| Compound | Symmetry | System | Method | Remark | Result | measured |
|---|---|---|---|---|---|---|
| wurtzite CdTe | - | - | PBEsol0 | - | calculated Eg (direct) 1.780 eV | CdTe (P63mc): band gap 1.47 eV (film, UV-Vis absorption) |
| Ba2BiTaO6 | Pmm2 | - | GLLB-SC | doubtful | electron effective mass 1.62 mₑ | - |
| ordered Hf₀.₅Zr₀.₅TaSi₂ | Pmm2, no. 25 | - | GGA-PBEsol | - | average DOS within approximately ±0.2 eV of the Fermi level 0.461 states/eV per atom | - |
| NbMo3Se8 | Pmm2 | -0.75% biaxial strain in the (001) plane | r²SCAN+D3(BJ) | - | atomic volume 21 Å³ per atom | - |
| ordered Cd₀.₈Zn₀.₂O | R3̄m, no. 166 | ε_biax = +1.6% in the (0001) plane | GGA-PBEsol | - | out-of-plane strain normal to (0001) -1.673 % | - |
| ordered Hf₀.₇₅Zr₀.₂₅O₂ | P4̄m2, no. 115 | ε_biax = -0.75% in the (100) plane | PET-OMat-S (machine-learned potential) | - | E_strained − E_unstrained 1.100 meV atom⁻¹; mean in-plane stress σ∥ (positive = tensile) -2.104 GPa | - |
| cubic SrZrO₃ | - | - | WC | - | atomic volume 14 Å³ per atom | SrZrO3 (Pnma): volume 13.79 Å³/atom (diffraction) |
| TaGe | F4̄3m, no. 216 | - | GGA-PBEsol | - | average DOS within approximately ±0.2 eV of the Fermi level 0.818 states/eV per atom; mean magnitude of the group velocity on the Fermi surface 3.876 10⁵ m/s; second-order elastic constant C11 103.5 GPa; second-order elastic constant C12 93.43 GPa; second-order elastic constant C44 -15.99 GPa | - |
| MgI₂ | R3̄m, no. 166 | ε_biax = -1.6% in the (0001) plane | SevenNet-l3i5+D3(BJ) (machine-learned potential) | without LO-TO splitting | maximum zone-center phonon frequency (no LO-TO splitting) 237 cm^-1 | - |
| AlPS₄ | P222, no. 16 | - | PBE+D3(BJ) | - | ρ 2.113 g/cc; average nearest-neighbour interatomic distance 2.098 angstrom; a-axis length 5.637 angstrom; b lattice parameter 5.640 angstrom; cell parameter along the c axis 9.205 angstrom; minimum nearest-neighbour distance for Al 2.249 angstrom | a = 5.61, b = 5.67, c = 9.05 Å (diffraction, on the paper's own axes) |
| LiNbCl₆ | R3̄, no. 148 | -2.4% strain applied along the [0001] axis | GGA-PBEsol | - | calculated Eg (direct) 2.065 eV | - |
| TaRu₂Al | P4/mmm, no. 123 | - | PET-OMat-S (machine-learned potential) | without LO-TO splitting | maximum zone-center phonon frequency (no LO-TO splitting) 351 cm^-1 | - |